How well do first-principles methods describe Ba2SnS4 (Pna21)?

Density: calculated: r2SCAN+rVV10 4.17 g/cm³ | expt.: 4.18 g/cm³ (orthorhombic, calculated from lattice parameters, X-ray)
Volume: calculated: r2SCAN+rVV10 29.7 Å³/atom | expt.: 29.54 Å³/atom (diffraction)